Pt3Sn (P63/mmc)
functional: r2SCAN
cell volume per atom: 16.3 Å³ per atom
experiment: Pt3Sn (Pm-3m): volume 16.00 Å³/atom (diffraction)

Bi2 Mg1 O6 (P42/mnm), -0.5% biaxial strain in the (001) plane
functional: HSE06
cell volume per atom: 12.5 Å³ per atom

Mo5 Ta3 (P-4m2)
functional: PBEsol
cell volume per atom: 16.1 Å³ per atom

ordered Si0.75Ge0.25TeI (P1), -1.5% biaxial strain in the (010) plane
functional: r²SCAN+D3(BJ)
cell volume per atom: 35.0 Å³ per atom

B4 C1 O4 (I-4), at 10 GPa
functional: PET-OMAD-S (machine-learned potential)
cell volume per atom: 6.4 Å³ per atom

Ni1 Pd1 Sn1 (P4/nmm)
functional: r²SCAN-L
cell volume per atom: 16.2 Å³ per atom

Hf3ZrGe4Sb4 (I4mm), at 4 GPa
functional: PBEsol
cell volume per atom: 19.6 Å³ per atom

ordered Zn0.25Mg0.75S0.75Se0.25 (R3m), +0.5% biaxial strain in the (11-20) plane
functional: r²SCAN+D4
cell volume per atom: 22.6 Å³ per atom

Al1 F6 Li2 Na1 (R-3)
functional: r²SCAN+rVV10
cell volume per atom: 10.2 Å³ per atom

Al2 As3 B2 Sb1 (Cm)
functional: HSE06
cell volume per atom: 19.3 Å³ per atom

ordered NaIn0.5Al0.5Se0.5S1.5 (P1)
functional: r2SCAN
cell volume per atom: 25.3 Å³ per atom

Hg2 Mg1 Se3 (P63mc)
functional: r2SCAN
cell volume per atom: 28.5 Å³ per atom

Ag3 Rh1 Zn4 (P4/mmm)
functional: PBEsol
cell volume per atom: 14.6 Å³ per atom

Al1 In1 La1 Sr1 (P4mm)
functional: optB88-vdW
cell volume per atom: 30.4 Å³ per atom

Ag4 Ca1 Pd1 (F-43m), -1% biaxial strain in the (111) plane
functional: r2SCAN
cell volume per atom: 19.0 Å³ per atom

aluminium phosphide (P42/mnm)
functional: SCAN+rVV10
cell volume per atom: 21.3 Å³ per atom

Cd1 Cs1 Na1 Se2 (I-4m2)
functional: r2SCAN
cell volume per atom: 31.0 Å³ per atom

ordered In0.8Al0.2Sb (I-4m2)
functional: r2SCAN
cell volume per atom: 34.0 Å³ per atom

Co1 Hf1 P1 (P-62m)
functional: r2SCAN
cell volume per atom: 13.5 Å³ per atom

ordered Ga0.75Al0.25P (P-43m)
functional: r2SCAN
cell volume per atom: 20.3 Å³ per atom

zinc-blende germanium carbide (F-43m)
functional: PET-MAD-S 1.6 (machine-learned potential)
cell volume per atom: 11.9 Å³ per atom

Ni4In5Sn3 (P-43m)
functional: PBEsol
cell volume per atom: 19.2 Å³ per atom

SrCaCdS3 (C2/c)
functional: r2SCAN
cell volume per atom: 23.6 Å³ per atom

Au1 In1 Ni1 (Imma)
functional: BLYP
cell volume per atom: 20.1 Å³ per atom